Calculated properties

La4GePTe2 (space group Cmmm) by r2SCAN+SOC => DOS within ~0.4 eV of EF 0.332 states/eV per atom
monoclinic CoGe by r²SCAN => DOS within ~0.4 eV of EF 0.603 states/eV per atom
Fe3Si (space group Pm-3n) by LDA => DOS within ~0.4 eV of EF 0.945 states/eV per atom, spin polarization near the Fermi level 9.05 %, maximum site-projected spin moment 1.811 μB, magneto-crystalline anisotropy energy per atom (positive values indicate an easy axis) 0.000 meV/atom, Ku 0.000 MJ/m³, orbital moment of the most magnetic element 0.041 μB [experimental value: Fe3Si (D0_3 (AlFe3 type), Fm-3m): magnetic anisotropy constant 0.0108 MJ/m³ (0 K); Fe3Si (Fm-3m): ordered moment 2.4 μB (for Fe)]
Co2Cu3Pd3 (space group Pmmm), 1 + 1 superlattice by v2-sregTM (remark: doubtful: the run may have ended in a false, metastable or unconverged electronic or spin state) => DOS within ~0.4 eV of EF 0.733 states/eV per atom, spin polarization near the Fermi level -56.23 %, maximum site-projected spin moment 2.177 μB
HfTiTe3 (space group P21/m) by TASK => DOS within ~0.4 eV of EF 0.554 states/eV per atom
ScGaGeTe (space group P2/m), 1 + 1 superlattice by r²SCAN => DOS within ~0.4 eV of EF 0.382 states/eV per atom
Ca2Al4SnGe (space group Cmmm) by HSEsol => DOS within ~0.4 eV of EF 0.349 states/eV per atom
Ta2Ti2WRu3 (space group P4mm), 2 + 2 superlattice by HSE06 => DOS within ~0.4 eV of EF 0.307 states/eV per atom, Γ-point frequency of the computational cell's topmost phonon branch 364.4 1/cm
MgTaPtAu (space group P4/mmm), 2 + 2 superlattice by OFR2 => DOS within ~0.4 eV of EF 0.535 states/eV per atom
NbNi2 (space group Immm) by r²SCAN => DOS within ~0.4 eV of EF 0.712 states/eV per atom
Ti2NbMo3 (space group C2/m) by r²SCAN => DOS within ~0.4 eV of EF 1.094 states/eV per atom
SrNiCu2 (space group R3m) by LAK => DOS within ~0.4 eV of EF 0.504 states/eV per atom